First-principles data

cubic FeMo in Pm3̄m, #221 was studied in DFT (PBE), where its total magnetic moment per atom equals 0.96 μ_B/atom.

Within DFT (PBE), tetragonal La₂Mn₂O₃Se₂ in I4/mmm, #139 (spins antiparallel between neighbouring (101) planes) is found to have a cell volume per atom of 18.0 Å³ per atom.

Within DFT (PBEsol), KPb2PCl2 in P-6m2 is found to have an E_form of -0.90 eV per atom.

Within DFT (r2SCAN), Ni3Pd in P-6m2 is found to have a total magnetic moment per atom of 0.67 μ_B/atom. In the lab, Ni0.75Pd0.25 (alloy, Fm-3m) shows a saturation moment per atom of 0.59 μB.

A 2D sheet of W₃S₅Se (uniaxial ε = +0.75% along the shortest lattice translation) was studied in DFT (r2SCAN) (remark: doubtful), where its hole effective mass mh* harmonically averaged over directions equals 2.282 m_0.

cubic ZrNbF₆ in Fm3̄m, #225 was studied in DFT (PBE), where its lattice constant a equals 8.360 angstrom, its calculated density equals 3.389 g/cm3, its average nearest-neighbor distance equals 2.085 angstrom, its shortest Zr–X distance (X in the first shell) equals 2.083 angstrom and its distance from Zr to its farthest first-shell neighbor equals 2.083 angstrom.

C in Fd-3m was studied in SevenNet-l3i5 (machine-learned potential), where its bulk modulus B0 equals 451 GPa. As measured, it has a bulk modulus of 444 GPa (diamond, 298 K, isothermal, Reuss, from equation of state).

Within hybrid DFT (HSE06), monoclinic ordered GaP₀.₆As₀.₄ in Cm, #8 is found to have a calculated band gap of 2.10 eV. Experiment gives GaP0.6As0.4 (alloy, F-43m) a band gap of 2.1 eV (300 K).

Within DFT (PBEsol), cubic K₂Zn₃Te₄ in P4̄3m, #215 (external pressure of 1 GPa) is found to have a cell volume per atom of 34.0 Å³ per atom.

Mo3ReS8 in Pmm2 (-2% biaxial strain in the (010) plane) was studied in PBE+D3(BJ), where its cell volume per atom equals 16.6 Å³ per atom.

Within PET-OMat-S+D3(BJ) (machine-learned potential), Sb3Al3PAs5 in P3m1 is found to have a cell volume per atom of 26.9 Å³ per atom.

monoclinic Sn₃Si₄C₅Ge₂ in Cm, #8 was studied in DFT (PBEsol), where its DOS near EF (about ±0.4 eV) equals 0.182 states/eV per atom.

trigonal ZrTa₅CN₅ in P3m1, #156 was studied in DFT (PBE), where its calculated band gap equals 0.00 eV.

Within PET-OMat-S (machine-learned potential), LiNbO3-type nickel titanate is found to have a cell volume per atom of 10.4 Å³ per atom. In experiments on NiTiO3 (R-3), the volume is 10.11 Å³/atom (diffraction).

Within PBE0@PBE, Cd2ZnCl6 in P-3m1 is found to have a calculated Eg (direct) of 5.760 eV.

zinc-blende magnesium telluride was studied in DFT (PBE), where its calculated Eg (direct) equals 2.054 eV. As measured, MgTe (F-43m) has a band gap of 3.5 eV (quoted in the Experimental column of Table 1).

cubic Ba₂ZrTiO₆ in Fm3̄m, #225 was studied in DFT (PBE), where its calculated band gap equals 2.43 eV. Experiment gives Ba2ZrTiO6 (alloy, Pm-3m) a band gap of 3.3 eV (diffuse reflectance).

monoclinic Sn₂Ge₃SiN₈ in C2/m, #12 (uniaxially strained by +1.6% along [100]) was studied in DFT (PBEsol), where its distance from Si to its farthest first-shell neighbor equals 1.980 angstrom and its strain averaged over the two transverse directions equals -0.322 %.

Within DFT-LDA, ZnGeN2 in P-6m2 (at 4 GPa) is found to have a DOS near EF (about ±0.2 eV) of 0.301 states/eV per atom.

Within DFT-LDA, CsMgBr3 in P63/mmc (on the lattice of CsCdBr3) is found to have a hole effective mass mh* harmonically averaged over directions of 1.166 m_0.

MgCdPI in P3m1 (-0.5% biaxial strain in the (0001) plane) was studied in DFT-LDA, where its wavenumber of the lowest-lying optical phonon at the Brillouin zone centre (negative if imaginary) equals 30.39 cm⁻¹.

rhombohedral lithium bismuthate in R3̄c, #167 (in the unit cell of LiNbO₃) was studied in DFT (PBEsol) (remark: doubtful: two programs disagree under PBEsol), where its hole effective mass mh* harmonically averaged over directions equals 2.189 m_0.

Zr6NiZn in Pm-3 was studied in DFT (PBE), where its cell volume per atom equals 20.2 Å³ per atom.

cubic Co₃Fe in Pm3̄m, #221 (in the unit cell of Pt₃Fe) was studied in DFT (PBE), where its average vF equals 2.768 10⁵ m/s, its spin polarisation near the Fermi level equals -73.20 % and its largest on-site spin moment equals 2.936 Bohr magnetons.